Computed values

When Hf3TiRh2 (P4mm) is calculated with PBEsol, the volume is 17.4 Å³/atom. We ran PET-OMat-S (machine-learned potential) on ZrPtRuZn (F-43m) and found that its bulk modulus is 176 GPa. We ran PET-OMat-S+D3(BJ) (machine-learned potential) on MgZnGeO4 (Imma) and found that its shear modulus (Hill average) is 84.57 GPa, its Young's modulus (Hill average) is 215.2 GPa, its Poisson's ratio (Hill average) is 0.272, its longitudinal speed of sound in a polycrystal is 7.272 km/s, its transverse speed of sound in a polycrystal is 4.068 km/s and its elastic Debye temperature is 615.6 K. When rhombohedral ordered In0.5Al0.5Sb (R3m) (ε_[11-20] = +1.6%, uniaxial) is calculated with LDA, the calculated band gap is 0.36 eV. We ran PBEsol on GeZr2O6 (Cm) and found that its elastic Debye temperature is 436.9 K. We ran r2SCAN on trigonal ordered Si0.5Ge0.5 (P3m1) (+3% equibiaxial strain in (0001)) (remark: without LO-TO splitting) and found that its highest zone-center phonon frequency is 406 cm-1. Experimentally, Si0.5Ge0.5 (diamond-type random alloy, Fd-3m) has a highest zone-centre phonon of 490 cm⁻¹ (film, 300 K, Raman scattering). When orthorhombic CuLaCa (Cmcm) is calculated with MACE-MPA-0 (machine-learned potential), the formation energy is -0.11 eV/atom. When tetragonal SnLaMg (I4/mmm) is calculated with PBEsol (remark: doubtful: the average over energy may be far from the value at the Fermi level itself, and can even change the other way), the density of states within about 0.2 eV of the Fermi level is 0.536 states/eV per atom. When tetragonal AlCaSi (P4/nmm) is calculated with HSE06, the density of states within about 0.2 eV of the Fermi level is 0.551 states/eV per atom. We ran PBE0 on rhombohedral BiAlZn2O6 (R3) (-3% equibiaxial strain in (11-20)) and found that its calculated band gap is 3.20 eV. When tetragonal Ca2SrBaP2O (I4mm) (ε_[001] = +0.5%, uniaxial) is calculated with HISS, the calculated band gap is 1.78 eV. When monoclinic Zn3AgKS4 (Cm) is calculated with GW (G0W0 from PBE), the calculated band gap is 2.10 eV. When orthorhombic Mg3Sr2O5 (Immm) (ε_[001] = +0.8%, uniaxial) is calculated with AK13, the mean electronic relative permittivity is 3.199 and the long-wavelength refractive index (mean over directions) is 1.789. When tetragonal RuNb2Ta2 (I4/mmm) is calculated with MACE-MPA-0 (machine-learned potential), the volume is 17.3 Å³/atom. We ran HISS on K2SrLa3Ca6 (I4mm) and found that its volume is 49.2 Å³/atom. When monoclinic Mg2SnTl2Te4 (C2/m) is calculated with r2SCAN, the formation energy is -0.61 eV/atom.